beta-trisilicon tetranitride | r²SCAN | hole conductivity effective mass (directional harmonic mean): 1.032 mₑ
orthorhombic Ti2N2O [Cmc21] | LDA | ΔHf: -2.12 eV/atom
orthorhombic GaIn3As3Sb [Pmm2] | PBEsol (remark: doubtful) | G_Hill: 24.78 GPa | Young's modulus (Voigt–Reuss–Hill average): 64.51 GPa | νH: 0.302 | Vickers hardness (empirical model): 3.742 GPa | polycrystalline longitudinal elastic wave velocity vl: 3.955 km/s | speed of sound (shear waves, polycrystal): 2.108 km/s
In2AlP3 [I-4m2] | PBE+D3(BJ) | mean atomic volume: 23.8 Å^3/atom
zinc-blende BeS [F-43m], +1.5% uniaxial strain along [001] | PBEsol | calculated band-gap energy: 2.85 eV; vs measured: unstrained BeS (F-43m): band gap = 5.5 eV
RbBe2BO3F2 [R32] | r²SCAN | static dielectric constant κ: 4.8
HfSSe [P3m1], +1.5% biaxial strain in the (0001) plane | r2SCAN+D3(BJ) | out-of-plane strain ε⊥ for the (0001) orientation: -0.674 %
orthorhombic V3Mn3B4 [Amm2] | PBE | unit-cell edge length a: 3.009 Å | cell parameter along the b axis: 7.909 Å | lattice parameter c: 7.762 Å
rhombohedral Li2MgSnGe2 [R3m], biaxially strained by -0.8% in the (0001) plane | optB88-vdW | density of electronic states g(E) within roughly 0.2 eV on either side of the Fermi level: 0.148 states/eV per atom
monoclinic Au2In2SeS3 [C2] | PBEsol (remark: doubtful) | static dielectric constant κ: 15.2
InGa3O6 [R3] | HSE06@PBE | calculated band-gap energy: 4.05 eV; vs measured: In0.5Ga1.5O3 (alloy, monoclinic beta-Ga2O3 type (dominant), C2/m): band gap = 4.55 eV (film)
orthorhombic ordered CrP0.5As0.5 [Pmn21], uniaxial strain ε = +2% along [010] | TPSS | magnetization M: 0.48 μ_B/atom
monoclinic Hf2ZrTiSi4 [Pm], shear strain of +0.75% between the [010] and [001] directions | PBEsol | density of electronic states g(E) within roughly 0.2 eV on either side of the Fermi level: 0.262 states/eV per atom | energy relative to the unstrained structure: 0.447 meV atom⁻¹ | shear stress σs: 1.166 GPa
monoclinic BiAsSb6Se12 [Pm], biaxially strained by +0.5% in the (001) plane | PET-OMAD-S+D3(BJ) (machine-learned potential) | mean atomic volume: 24.7 Å^3/atom
monoclinic Pd3CoB4 [Pm] | PET-OMat-S (machine-learned potential) | bulk modulus B0: 207 GPa
HfO2 (hafnium(IV) oxide), nanosheet, biaxially strained in plane by +2.4% | WC | calculated band-gap energy: 4.59 eV
Li3NbS4 [P-43m], +2.25% biaxial strain in the (001) plane, other dimensions held | optB88-vdW (remark: doubtful) | average electron effective mass: 1.95 mₑ
CuCo6 [Cmcm] | PBEsol | mean atomic volume: 10.9 Å^3/atom
rhombohedral ordered Al1.5Ga0.5Se3 [R3] | PBE | elastic stiffness c13: 39.03 GPa | elastic stiffness c33: 128.8 GPa | elastic stiffness c44: 25.79 GPa | νH: 0.303 | polycrystalline longitudinal elastic wave velocity vl: 4.852 km/s | speed of sound (shear waves, polycrystal): 2.581 km/s
ScSn3As4 [Pm-3m] | WC | density of electronic states g(E) within roughly 0.2 eV on either side of the Fermi level: 0.262 states/eV per atom
hexagonal WMoS2Se2 [P-6m2], biaxially strained by -0.5% in the (0001) plane | PBEsol+D3(BJ)-ATM | mean atomic volume: 17.5 Å^3/atom
CuAu-ordered Ga0.5Al0.5N, (110) biaxial strain, ε∥ = -1.5%, ε⊥ = 0 | PBE+D3 | calculated band-gap energy: 2.85 eV
In4Te2SeS [P3m1] | PBE+D3(BJ) (remark: doubtful: the gap is so narrow that the bands may be inverted) | hole conductivity effective mass (directional harmonic mean): 0.090 mₑ
tetragonal Mg3SeTe2 [I-4m2] | PBEsol (remark: doubtful) | lattice parameter c: 18.65 Å
tetragonal Ca2BiTaO6 [P4/mmm] | PBE | calculated density: 6.164 g/cm^3 | ⟨dNN⟩: 2.227 Å | unit-cell edge length a: 4.242 Å | lattice parameter c: 8.472 Å | average distance from the Ca site to its 12 nearest neighbors: 3.003 Å
orthorhombic AgIn4 [Ccce] | LDA (remark: doubtful: it includes the strain energy of another functional's geometry) | ΔHf: 0.03 eV/atom
B2 nickel monoaluminide [Pm-3m], (111) biaxial strain, ε∥ = +1.5%, ε⊥ = 0 | LDA | density of electronic states g(E) within roughly 0.2 eV on either side of the Fermi level: 0.407 states/eV per atom | mean magnitude of the group velocity on the Fermi surface: 7.101 10⁵ m/s | energy relative to the unstrained structure: 7.359 meV atom⁻¹ | average in-plane stress (tensile positive): 6.548 GPa
Ag3Sb [Pmm2] | PBEsol | mean atomic volume: 18.9 Å^3/atom; vs measured: volume = 18.69 Å³/atom (diffraction)
monoclinic CoPt2NiSi4 [Pm], biaxially strained by +1.5% in the (001) plane | PBE | density of electronic states g(E) within roughly 0.2 eV on either side of the Fermi level: 0.308 states/eV per atom | energy relative to the unstrained structure: 5.711 meV atom⁻¹ | average in-plane stress (tensile positive): 4.319 GPa
hexagonal HfWN2 [P-6m2] | SevenNet-0 (machine-learned potential) | G_Hill: 73.23 GPa | Young's modulus (Voigt–Reuss–Hill average): 202.4 GPa | elastic stiffness c11: 411.4 GPa | elastic stiffness c12: 263.0 GPa | elastic stiffness c13: 192.8 GPa | elastic stiffness c33: 453.5 GPa
trigonal ordered W0.375Mo0.625N [P3m1], biaxially strained by +2% in the (0001) plane | optB88-vdW (remark: doubtful: the average over energy may be far from the value at the Fermi level itself, and can even change the other way) | density of electronic states g(E) within roughly 0.4 eV on either side of the Fermi level: 0.388 states/eV per atom
Sn3SiO8 [Cmmm] | BLYP | average electron effective mass: 0.21 mₑ